With r2SCAN, we obtain for the point defect Mg_Cu in SrCu4As2 (space group P4_2/mnm, tetragonal) (1/16 substitution) a lattice parameter a of 7.662 angstrom, a cell parameter along the c axis of 3.971 angstrom, an average nearest-neighbor distance at the 9-coordinate dopant site of 2.750 angstrom and a per-atom volume change ΔV/V_0 of 1.983 %.
Calculations on ZnN6 (space group P1, triclinic) with r2SCAN yield a lattice parameter a of 5.634 angstrom, a b-axis lattice constant of 6.168 angstrom and a cell parameter along the c axis of 7.183 angstrom.
With r2SCAN, we obtain for Bi substituting for Ga in Ti2GaN (space group P63/mmc) (1 in 8) a lattice parameter a of 3.012 angstrom, a cell parameter along the c axis of 13.38 angstrom, an average nearest-neighbor distance at the 12-coordinate dopant site of 2.931 angstrom and a per-atom volume change ΔV/V_0 of 1.992 %.
With r2SCAN, we obtain for CaFeO2Cl (space group C2/m, monoclinic) (remark: not the ground state) a lattice parameter a of 10.06 angstrom, a b-axis lattice constant of 3.821 angstrom and a cell parameter along the c axis of 8.744 angstrom. In experiments on CaFeO2Cl (C2/m), a = 9.969, b = 3.811, c = 8.735 Å (single crystal, 295 K, single-crystal X-ray diffraction, on the paper's own axes).
With r2SCAN, we obtain for Se substituting for S in Ag2CuSbS4 (space group I-42m) (1 in 16) a lattice parameter a of 5.469 angstrom, a cell parameter along the c axis of 12.07 angstrom, an average nearest-neighbor distance at the 4-coordinate dopant site of 2.576 angstrom and a per-atom volume change ΔV/V_0 of 0.845 %.
With r2SCAN, we obtain for the point defect Mg_Ti in Ti2InN MAX phase (1/16 substitution) a lattice parameter a of 3.092 angstrom, a cell parameter along the c axis of 13.95 angstrom, an average nearest-neighbor distance at the 3-coordinate dopant site of 2.179 angstrom and a per-atom volume change ΔV/V_0 of 0.886 %.
Calculations on the point defect Cr_Ca in triclinic CaGe2O5 (1/4 substitution) with r2SCAN yield a lattice parameter a of 5.345 angstrom, a b-axis lattice constant of 5.530 angstrom, a cell parameter along the c axis of 6.915 angstrom, an average nearest-neighbor distance at the 8-coordinate dopant site of 2.456 angstrom and a per-atom volume change ΔV/V_0 of -1.599 %.
With HSE06, we obtain for K3H2F (space group P-3m1) a lattice parameter a of 3.924 angstrom, a cell parameter along the c axis of 9.633 angstrom, a calculated density of 1.788 g/cm3, an average nearest-neighbor distance ⟨d_NN⟩ of 2.764 angstrom and an avg. distance from F to its 6 NNs of 2.723 angstrom.
Calculations on the point defect Ti_Fe in Cs4KLiFe2F12 (space group R-3m, rhombohedral) (1/4 substitution) with r2SCAN yield a lattice parameter a of 6.359 angstrom, a cell parameter along the c axis of 30.88 angstrom, an average nearest-neighbor distance at the 6-coordinate dopant site of 1.917 angstrom and a per-atom volume change ΔV/V_0 of 0.730 %.
Calculations on Al substituting for Zn in Y2CuZnAs2O2 (space group P-4m2) (1 in 4) with r2SCAN yield a lattice parameter a of 3.873 angstrom, a cell parameter along the c axis of 8.962 angstrom, an average nearest-neighbor distance at the 8-coordinate dopant site of 2.624 angstrom and a per-atom volume change ΔV/V_0 of 0.047 %.
With rVV10, we obtain for TeSeF (space group P-1, triclinic) a lattice parameter a of 3.747 angstrom, a b-axis lattice constant of 6.056 angstrom, a cell parameter along the c axis of 6.861 angstrom, a calculated density of 5.470 g/cm3, an average nearest-neighbor distance ⟨d_NN⟩ of 2.454 angstrom and a mean layer spacing of 5.163 angstrom.
Calculations on CdI3 (space group C2, monoclinic) with r2SCAN yield a lattice parameter a of 13.12 angstrom, a b-axis lattice constant of 6.917 angstrom and a cell parameter along the c axis of 9.401 angstrom.
With r2SCAN, we obtain for Al substituting for Cd (site 4 of 5) in Cd7HgS7Se (space group Cm) (1 in 14) a lattice parameter a of 13.60 angstrom, a b-axis lattice constant of 8.345 angstrom, a cell parameter along the c axis of 9.945 angstrom, an average nearest-neighbor distance at the 4-coordinate dopant site of 2.304 angstrom and a per-atom volume change ΔV/V_0 of -0.526 %.
Calculations on La2Ag2Al3 (space group C2/m) with r2SCAN yield a lattice parameter a of 10.99 angstrom, a b-axis lattice constant of 4.611 angstrom and a cell parameter along the c axis of 6.873 angstrom.
Calculations on the point defect Lu_Sc in Rb2YScSe4 (space group P2/m, monoclinic) (1/4 substitution) with r2SCAN yield a lattice parameter a of 7.172 angstrom, a b-axis lattice constant of 4.139 angstrom, a cell parameter along the c axis of 8.279 angstrom, an average nearest-neighbor distance at the 6-coordinate dopant site of 2.843 angstrom and a per-atom volume change ΔV/V_0 of 0.797 %.
Calculations on the point defect Ti_V (site 2 of 4) in CaV4O10 (space group Pm, monoclinic) (1/8 substitution) with r2SCAN yield a lattice parameter a of 4.679 angstrom, a b-axis lattice constant of 3.592 angstrom, a cell parameter along the c axis of 11.44 angstrom, an average distance from the dopant site to its nearest neighbor of 1.643 angstrom and a per-atom volume change ΔV/V_0 of 0.003 %.